DFT results

Calculations on half-Heusler CdCuSb with rSCAN yield a mean atomic volume of 21 Å³/atom. Calculations on ordered In0.8Al0.2P0.6Sb0.4 (space group Imm2) with PET-OMat-S (machine-learned potential) yield an incompressibility of 51 GPa. With PET-OMAD-S (machine-learned potential), we obtain for NiCu2Zn (space group P4/mmm) (remark: without LO-TO splitting) a highest optical phonon frequency at Γ of 259 1/cm. With PET-OMat-S (machine-learned potential), we obtain for CoAlGe (space group P4/nmm) (remark: without LO-TO splitting) a highest optical phonon frequency at Γ of 345 1/cm. With r2SCAN+D3(BJ)-ATM, we obtain for BeZn2S3 (space group Imm2) (at 9 GPa) a wavenumber of the lowest-lying optical phonon at the Brillouin zone centre (negative if imaginary) of 87.32 1/cm, a ⟨ε∞⟩ of 5.412 and a mean long-wavelength refractive index of 2.326. Calculations on MgHfIrZn (space group F-43m) (cell parameters taken from MgTiIrZn) with rVV10 yield an electronic density of states near the Fermi level (within about 0.2 eV) of 0.532 states/eV per atom and a Fermi-surface average of vF of 4.958 10⁵ m/s. With PBEsol, we obtain for ZnInAlTe4 (space group I-4) a wavenumber of the lowest-lying optical phonon at the Brillouin zone centre (negative if imaginary) of 54.01 1/cm. Calculations on LaTaN2O (space group Pmc21) with HSE06 yield an a of 4.071 Å, a lattice constant b of 5.667 Å, a c-axis length of 5.741 Å, a ρ_calc of 9.124 g/cm³ and a mean nearest-neighbour distance of 2.068 Å. Calculations on KHg2InSe4 (space group I222) with r2SCAN yield a directional harmonic mean hole mass ⟨1/mh*⟩⁻¹ of 1.317 m_0. Calculations on ZrPt2SSe5 (space group P3m1) (+1.5% strain applied along the [0001] axis) with GFN1-xTB (tight binding) (remark: doubtful: it relaxed to a cell whose proportions differ from the given one's by over 8%; without LO-TO splitting) yield a highest optical phonon frequency at Γ of 262 1/cm. Calculations on germanium dioxide (GeO2) (space group Pna2_1) (uniaxial strain ∥ [100]: +1%, transverse dimensions constant) with r2SCAN+rVV10 yield an E_strain of 0.215 meV per atom and a uniaxial stress (+ tensile, − compressive) of 0.467 GPa. Calculations on SrMg5 (space group P6/mmm) with LDA (VWN) yield an electronic density of states near the Fermi level (within about 0.2 eV) of 0.583 states/eV per atom. With PET-OMat-S (machine-learned potential), we obtain for CuSn (space group P2_1/m) a mean atomic volume of 19 Å³/atom. Measurements on CuSn (P63/mmc) find a volume of 19.33 Å³/atom (diffraction). Calculations on Ca6ZrSe8 (space group Fm-3m) (biaxially strained by -2.25% in the (001) plane) with PBEsol yield a mean atomic volume of 25 Å³/atom. Calculations on L12 Pt3Sn (biaxially strained by -2% in the (001) plane) with rev-vdW-DF2 yield an electronic density of states near the Fermi level (within about 0.2 eV) of 0.303 states/eV per atom, a Fermi-surface average of vF of 3.172 10⁵ m/s, an E_strain of 10.03 meV per atom and a mean biaxial stress (tension positive) of -5.126 GPa. Calculations on 1T-ZrTe2 (space group P-3m1) (+2% uniaxial strain along [11-20]) with HSE06+D3(BJ) yield a wavenumber of the lowest-lying optical phonon at the Brillouin zone centre (negative if imaginary) of 108.8 1/cm.